{"formula": "GeZrO4", "sg": "P21/c", "observed": "GeZrO4 (I41/a): highest zone-centre phonon = 802 cm⁻¹ (powder, Raman spectroscopy)", "xc": "MACE-MPA-0 (machine-learned potential)", "remark": "without LO-TO splitting", "highest zone-center phonon [cm-1]": 733}
{"formula": "cubic NiZn3", "sg": "#221", "xc": "PET-OMat-S (machine-learned potential)", "bulk modulus [GPa]": 111}
{"formula": "orthorhombic Zn3STe2", "sg": "#21", "case": "biaxially strained by +2.4% in the (001) plane", "xc": "PBEsol", "lattice constant a [Å]": 5.973, "lattice constant b [Å]": 17.85, "lattice constant c [Å]": 5.655, "density [g/cm³]": 5.324, "mean distance to the nearest neighbour [Å]": 2.466, "shortest distance from Zn to its first shell of neighbours [Å]": 2.388}
{"formula": "hexagonal ordered InGa0.5Al0.5O3", "sg": "#187", "case": "biaxially strained by -2.25% in the (0001) plane", "xc": "PBEsol", "electron effective mass [m_e]": 0.25}
{"formula": "rhombohedral Na3YCl6", "sg": "#148", "xc": "PBE", "remark": "doubtful: it includes the strain energy of another functional's geometry", "energy relative to the P21/c structure [meV/atom]": -2.85}
{"formula": "tetragonal FePtPd6", "sg": "#123", "xc": "RPBE", "volume [Å³/atom]": 15.4}
{"formula": "orthorhombic Fe2C", "sg": "#58", "case": "magnetic moments reversed on every other (100) plane", "observed": "Fe2C (ε): saturation moment per atom = 1.15 μB", "xc": "PBEsol", "magnetic moment [μB/atom]": 0.00}
{"formula": "GaAl7As8", "sg": "P-4m2", "case": "+2% biaxial strain in the (001) plane", "xc": "PBEsol", "lowest optical phonon at the zone centre (negative if imaginary) [cm⁻¹]": 79.62}
{"formula": "orthorhombic B3PAs2", "sg": "#44", "case": "biaxially strained by +0.8% in the (100) plane", "xc": "rev-vdW-DF2", "calculated smallest direct gap [eV]": 1.891}
{"formula": "MgBi2O5", "sg": "Cmcm", "case": "at 9 GPa", "xc": "PW91", "calculated band gap [eV]": 0.00}
{"formula": "orthorhombic CdMnGeO4", "sg": "#74", "case": "biaxially strained by -1.2% in the (001) plane", "xc": "MACE-MPA-0 (machine-learned potential)", "volume [Å³/atom]": 12.5}
{"formula": "rhombohedral CdAl2O4", "sg": "#160", "xc": "HSE06@PBE", "calculated smallest direct gap [eV]": 4.316}
{"formula": "h-BN", "sg": "#194", "case": "under uniaxial strain of +1% in the [0001] direction", "observed": "BN (hexagonal (h-BN), P63/mmc): smallest direct gap = 6.4 eV (film, 300 K, photocurrent spectroscopy)", "xc": "r2SCAN+rVV10", "calculated smallest direct gap [eV]": 4.198}
{"formula": "tetragonal ordered Zr0.5Hf0.5N", "sg": "#123", "xc": "PET-OMat-S (machine-learned potential)", "volume [Å³/atom]": 11.9}
{"formula": "BC2N", "sg": "Pmm2", "case": "-2.25% biaxial strain in the (100) plane, other dimensions held", "xc": "SevenNet-0+D3(BJ) (machine-learned potential)", "energy relative to the unstrained cell [meV/atom]": 18.28, "mean in-plane stress, positive in tension [GPa]": -23.53}
{"formula": "monoclinic ordered Ga0.5Al0.5BN2", "sg": "#8", "case": "under uniaxial strain of +3% in the [001] direction", "xc": "GW (G0W0 from PBEsol)", "calculated band gap [eV]": 4.98}